Q: What does r2SCAN meta-GGA give for Pr7Pt3 (P63mc)?
A: The ΔHf is -0.8 eV per atom.

Q: What does r2SCAN meta-GGA give for Ag1 Al1 Mg2 Te4 (I-42m, No. 121)?
A: The ΔHf is -0.7 eV per atom.

Task: estimate the HSE06 hybrid DFT result for monoclinic Gd2MoO6.
Answer: κ-weighted median phonon MFP (HSE06, BTE, 300 K) 20.0 nm and proportion of heat-carrying phonon scattering due to 4-phonon interactions at 300 K (Peierls-Boltzmann equation, HSE06 hybrid functional) 5.9 %

Q: What does r²SCAN+rVV10 give for SrCl2·6H2O (P321)?
A: The ΔHf is -1.3 eV per atom.
Measurements on it find a formation enthalpy of -2624 kJ/mol for SrCl2H12O6.

Q: What does r2SCAN meta-GGA give for Nb2SnC MAX phase?
A: The D_calc is 8.26 g/cm^3, the decomposition energy (negative if stable) is -34 meV atom⁻¹, the cohesive energy is 6.42 eV per atom and the electronic DOS g(EF) is 0.41 per eV per atom.
When it is measured, the density is 8.4 g/cm³ (theoretical density from lattice parameters).

Q: What does r²SCAN+rVV10 give for defect chalcopyrite CdIn2Se4 (I-4)?
A: The lattice contribution to the thermal conductivity at 300 K, maximized over direction (Boltzmann equation, r2SCAN functional) is 4.27 W/m-K.

Task: estimate the phonons alone in PBEsol, with the spins held in order, at 300 K result for Fe2 Pd5 (C2/c, No. 15).
Answer: mean free path of conduction electrons at 300 K limited by lattice vibrations alone 50.7 nm and resistivity due to electron-phonon scattering at 300 K 4.82 μΩ cm

Q: What does r2SCAN meta-GGA give for Y3Mg5 (Cmmm)?
A: The mean atomic volume is 26 Å³ per atom.